Computed values

GGA-PBE gives tetragonal perovskite SrSnO₃ a volume per atom of 13.7 A^3/atom. When SrSnO3 (Pnma) is measured, the volume is 13.13 Å³/atom (diffraction).
r²SCAN+rVV10 gives Pb2CuTeO6 in I4/m a volume per atom of 12.8 A^3/atom.
rSCAN predicts that YN in P6₃/mmc has a volume per atom of 17.1 A^3/atom. Experimentally, YN (Fm-3m) has a volume of 14.50 Å³/atom (diffraction).
PET-OMat-S (machine-learned potential) gives LaVO₂S in P4/mmm (at p = 8 GPa) a volume per atom of 14.6 A^3/atom.
SevenNet-l3i5+D3(BJ) (machine-learned potential) gives BaGaBO3F2 in P63/m a volume per atom of 12.7 A^3/atom. Experimentally, BaGaBO3F2 (P63/m) has a volume of 12.54 Å³/atom (diffraction).
PET-MAD-S 1.6 (machine-learned potential) predicts that Li₃Zn₂Bi₂ in C2/m has a volume per atom of 20.3 A^3/atom.
vdW-DF-C09 gives CdSn₅O₆ in P4mm a volume per atom of 17.3 A^3/atom.
PBE+D3(BJ) predicts that SbNbF₈ in Cmmm has a volume per atom of 14.5 A^3/atom.
rigid-ion Morse (force field) gives Mg₄SnSiO₈ in F4̄3m ((001) biaxial strain, ε = -1.6%) a volume per atom of 10.6 A^3/atom.
GGA-PBEsol predicts that ZrNbTa₂Si₄ in Pmmm has a volume per atom of 15.9 A^3/atom.
GGA-PBEsol predicts that HfTiGeSi3 in C2 (+1% uniaxial strain along [100]) has a volume per atom of 15.3 A^3/atom.
GGA-PBEsol gives Ag4In in Ccce a volume per atom of 19.7 A^3/atom.
PBE+D3(BJ) gives MoPBr in P6̄m2 (at p = 1.5 GPa) a volume per atom of 17.5 A^3/atom.
r²SCAN gives TaWSi₄ in Cmmm (ε_[001] = -2.25%, uniaxial) a volume per atom of 13.7 A^3/atom.
PET-OMat-S (machine-learned potential) predicts that Mg2Pt in P6222 has a volume per atom of 19.2 A^3/atom.
GGA-PBE gives B2 LiMg in Pm3̄m (at p = 6 GPa) a volume per atom of 17.1 A^3/atom.